Crystal, Space group, System, Functional, Remark, Result, lab value
As2GaIn2N, P3m1, -, AM05, -, average DOS within approximately ±0.2 eV of the Fermi level 0.113 states/eV per atom, -
Mn2MoSi, Fm-3m, -, PET-OMat-S (machine-learned potential), -, enthalpy of formation -0.31 eV/atom, -
Al6As6BP, Imm2, -, PBE, -, V/N 21.7 Å³/atom, -
Mg3O4Zn, Pm-3m, -, r2SCAN, doubtful: it includes the strain energy of another functional's geometry, enthalpy of formation -2.67 eV/atom, -
γ-gallium(II) selenide, R3m, -, PBE+D3, -, effective mass of electrons 0.11 mₑ, "GaSe (phase not stated): electron mass 0.5 m_e (in the basal plane, indirect-gap conduction band minimum)"
AgNiPt2, P4/mmm, -, EAM (force field), -, Voigt–Reuss–Hill shear modulus 67.99 GPa; modulus of elasticity (Hill average) 185.2 GPa; elastic constant C11 275.7 GPa; elastic constant C12 190.7 GPa; elastic constant C13 196.4 GPa; elastic constant C33 291.1 GPa, -
BrClP2Zr2, -, "2D sheet, under an in-plane biaxial strain of +1%", AM05, doubtful, valence band maximum below the vacuum level 4.09 eV, -
S3SnZn2, P3m1, -, PBE, -, effective mass of electrons 0.65 mₑ, -
Co3Fe4, R3, under 10 GPa, r2SCAN, -, average DOS within approximately ±0.2 eV of the Fermi level 0.746 states/eV per atom; spin polarization near E_F -66.12 %; max. atomic spin moment m_s 2.598 μ_B, -
AlGa3O6, Cm, under biaxial strain of -0.75% in the (001) plane, PET-MAD-S 1.6+D3(BJ) (machine-learned potential), -, V/N 10.0 Å³/atom, -
BFeV, Pmma, -, PBE, -, V/N 9.5 Å³/atom, -
hcp ruthenium metal, -, under 8 GPa, GFN1-xTB (tight binding), -, V/N 13.6 Å³/atom, Ru (P63/mmc) at ambient pressure: volume 13.55 Å³/atom (diffraction)
GeRu4Si3, R3, -1.5% [0001] uniaxial strain, revPBE, -, computed E_g 0.17 eV, -
Al3AsSb2, P3m1, -2% biaxial strain in the (10-10) plane, GW (G₀W₀@PBE), -, computed E_g 1.03 eV, -
As3In6N2Sb, P3m1, -3% [11-20] uniaxial strain, LDA, -, "ΔE vs. the undeformed cell 3.738 meV atom⁻¹; σ (uniaxial, tension positive) -1.623 GPa", -
AlGaSb2, Cm, -, PBE, doubtful: the gap is so narrow that the bands may be inverted, reciprocal of the direction-averaged inverse hole effective mass 0.080 mₑ, -
Ba2CaO6Te, Fm-3m, -, PBEsol, -, ν_VRH 0.248; polycrystalline longitudinal elastic wave velocity v_l 5.891 km/s; polycrystalline transverse sound velocity 3.410 km/s; Debye temperature from elastic constants 458.9 K, -
ferrous selenide, -, 2D sheet, LDA, doubtful, wavenumber of the lowest-lying optical phonon at the Brillouin zone centre (negative if imaginary) 143.3 1/cm, -
O2SnZn, R3m, -, MACE-MPA-0 (machine-learned potential), -, wavenumber of the lowest-lying optical phonon at the Brillouin zone centre (negative if imaginary) 45.99 1/cm, -
CNTi2, Cmmm, -, PBE, -, V/N 9.8 Å³/atom, -
nitrate of potash, R3m, +2% [1-100] uniaxial strain, PBE, -, V/N 16.7 Å³/atom, unstrained KNO3 (R3m): volume 15.92 Å³/atom (diffraction)
CuInSn, P3m1, -, SevenNet-l3i5 (machine-learned potential), without LO-TO splitting, highest phonon wavenumber at q = 0 (without LO–TO splitting) 162 1/cm, -
C4GeSi3, Pmm2, under 2 GPa, GFN1-xTB (tight binding), -, V/N 11.9 Å³/atom, -
CsPbBrCl2, P4/mmm, -, r2SCAN, -, length of lattice vector a 5.664 Å; length of lattice vector c 5.959 Å; calculated density 4.264 g/cc; average nearest-neighbor distance 3.096 Å; minimum first-shell coordination distance d_min of Cl 2.832 Å; maximum first-shell bond length around chlorine 2.832 Å, -
CdO2Zn, P4/mmm, under biaxial strain of +1.2% in the (100) plane, MACE-MPA-0 (machine-learned potential), without LO-TO splitting, highest phonon wavenumber at q = 0 (without LO–TO splitting) 428 1/cm, -
SSeTi, -, 2D sheet, r2SCAN, -, valence band maximum below the vacuum level 6.70 eV, -
S4SnTi, P3m1, -0.75% [11-20] uniaxial strain, PBE+D3(BJ), -, length of lattice vector a 3.527 Å; length of lattice vector c 11.50 Å; calculated density 3.970 g/cc; average nearest-neighbor distance 2.491 Å; minimum first-shell coordination distance d_min of Sn 2.540 Å; maximum first-shell bond length around tin 2.549 Å, -
F12Li3NaV2, P1, -, PBE+U, -, length of lattice vector a 5.113 Å; cell parameter along the b axis 5.138 Å; length of lattice vector c 9.510 Å, -
AsIn3Sb2, P3m1, +2.25% [0001]/[11-20] shear strain, SevenNet-0 (machine-learned potential), -, ΔE vs. the undeformed cell 0.652 meV atom⁻¹; shear stress 0.271 GPa, -
Cd5La2Mg3, Amm2, -, LDA, -, average DOS within approximately ±0.2 eV of the Fermi level 0.709 states/eV per atom, -
orthorhombic tridymite (SiO2), C2221, +1.5% biaxial strain in the (001) plane, PBEsol, -, ε(0) 3.9, unstrained SiO2 (phase not stated): static permittivity 3.9
M'-lutetium orthotantalate, -, -, PBE, -, V/N 12.8 Å³/atom, volume 11.92 Å³/atom (diffraction)